First-principles data

formula  symmetry  system  theory  magnetic moment [μB per atom]  lab value
L10 iron palladium  -  -  DFT (PBE)  1.65  Fe0.5Pd0.5 (alloy, Fm-3m): saturation moment per atom 1.604 μB
WV2MoO10  P-4  -1% uniaxial strain along [100]  mBJ  0.14  -
cadmium thiochromite thiospinel  -  -  DFT (PBEsol)  0.86  saturation moment per atom 0.8571 μB
hexagonal FeTaP₂I₂  P6̄m2  biaxial ε∥ = +1.6%, (0001) plane  PBE+D3(BJ)  0.25  -
hexagonal Cu₃MnVSb₄  P6₃/mmc  -  DFT (PBE)  0.19  -
AgCrSeTe  R3m  +3% biaxial strain in the (0001) plane, other dimensions held  DFT (PBEsol)  0.75  -
MnP2O7  P63/m  spins alternating (0001) planes  DFT (PBEsol)  0.00  -
orthorhombic V₁₀Fe₂CdSn₃  Pmmm  -  DFT (PBE)  0.09  -
L21 MnFe₂Si  -  -  WC  0.75  saturation moment per atom 0.44 μB (L21, spontaneous magnetisation at 4.2 or 5 K)
trigonal Mn₂NiSSe₂  P3m1  -  DFT (PBE)  1.29  -
VSO3F  P21/c  -  PBE+U  0.33  -
layered perovskite SRO214  -  -  DFT (PBEsol)  0.03  -
monoclinic V₂TaNbO₈  C2/m  ε_[100] = +3%, uniaxial  DFT (PBE)  0.33  -
triclinic La₂FeCoO₆  P1̄  -  PBE+U  0.70  -
tetragonal BaSr₂MnO₅  I4/mcm  -  r2SCAN meta-GGA  0.00  -
B2 MnAu  -  biaxial ε∥ = +1.5%, (111) plane  r2SCAN meta-GGA  0.00  -
MnFeGaAs  P21  +1.5% biaxial strain in the (010) plane  DFT (PBE)  0.76  -
rhombohedral Sr₃GdRhO₆  R3̄c  -  PBE+U  0.64  -
trigonal GdCrTeO₆  P3̄1c  -  PBE+U  1.11  -
tetragonal Ce₂NbVO₈  I4̄  -  optB88-vdW  0.17  -
monoclinic sodium ferrite  C2/m  biaxial ε∥ = -0.75%, (001) plane  DFT (PBE)  0.00  unstrained NaFeO2 (R-3m): saturation moment per atom 1.25 μB (in a saturating field, pulsed-field magnetization to 25 T)
tetragonal PdFeZn₂  P4/mmm  -  DFT (PBE)  0.55  -
MnBi2O6  P42/mnm  -  PBE+U  0.30  -
tetrataenite (NiFe)  -  -  DFT (PBEsol)  1.60  Fe0.5Ni0.5 (alloy, Fm-3m): saturation moment per atom 1.69 μB (experimental value quoted from Swartzendruber et al.)
tetragonal Ba₂RuNbO₆  P4/mmm  -  WC  0.10  -
VGe3  Pm-3n  +1.6% uniaxial strain along [111]  SCAN  0.50  -
rhombohedral NiRhCo₂  R3̄m  -  RPBE  1.20  -
tetragonal FeNiB₂  I4̄m2  biaxial ε∥ = +3.6%, (100) plane  vdW-DF-C09  0.30  -
rhombohedral Ca₇MnIr₂O₁₂  R32  -  r2SCAN meta-GGA  0.26  -
trigonal V₂SSe₃  P3m1  -  DFT (PBE)  0.27  -
tetragonal GdCuAl₃  I4mm  -  PW91  1.40  -
hexagonal VSeTe  P6̄m2  in the unit cell of MoSeTe  DFT (PBEsol)  0.29  -